First-principles data

When CaS (Fm-3m) is measured, the volume is 23.03 Å³/atom (diffraction). We ran r2SCAN meta-GGA on CaS [F-43m] and found that its volume is 31 Å³/atom.
Measurements on NdPt3B (P4mm) find a volume of 16.06 Å³/atom (diffraction). When tetragonal NdPt3B [No. 99] is calculated with r2SCAN meta-GGA, the volume is 16 Å³/atom.
When orthorhombic Pr3PS2 [No. 71] is calculated with r2SCAN meta-GGA, the volume is 25 Å³/atom.
We ran r2SCAN meta-GGA on Sc3TaN4 [Cmmm] and found that its volume is 11 Å³/atom.
As measured, Ag2GeS3 (Cmc21) has a volume of 22.06 Å³/atom (diffraction). When orthorhombic Ag2GeS3 [No. 36] is calculated with r2SCAN meta-GGA, the volume is 22 Å³/atom.
We ran r²SCAN+D4 on hexagonal LiTaO2 [No. 194] and found that its volume is 9 Å³/atom.
When tetragonal BaPd2Al5 [No. 99] is calculated with r2SCAN meta-GGA, the volume is 20 Å³/atom.
We ran r²SCAN+rVV10 on trigonal Mg2Ga2Te2S3 [No. 164] and found that its volume is 24 Å³/atom.
In the lab, Cs2S3 (Cmc21) shows a volume of 34.21 Å³/atom (diffraction). We ran HSE06+D3 on orthorhombic Cs2S3 [No. 36] and found that its volume is 32 Å³/atom.
When orthorhombic Ba3Lu2O6 [No. 64] is calculated with r2SCAN meta-GGA, the volume is 18 Å³/atom.
We ran r2SCAN meta-GGA on hollandite-type KTi4O8 and found that its volume is 12 Å³/atom.
When tetragonal TlY5Se4 [No. 87] is calculated with r²SCAN+rVV10, the volume is 25 Å³/atom.
Experiment gives ZrGe2 (Cmcm) a volume of 17.78 Å³/atom (diffraction). We ran r2SCAN meta-GGA on ZrGe2 [Cmcm] and found that its volume is 18 Å³/atom.
We ran r2SCAN meta-GGA on Hf4GaC2 [Cmcm] and found that its volume is 16 Å³/atom.
When orthorhombic KMnCl3 [No. 62] is calculated with r²SCAN+rVV10, the volume is 24 Å³/atom.
Experiment gives HgTe2O2F10 (C2/c) a volume of 15.53 Å³/atom (100 K, diffraction). We ran r²SCAN+rVV10 on HgTe2O2F10 [C2/c] and found that its volume is 15 Å³/atom.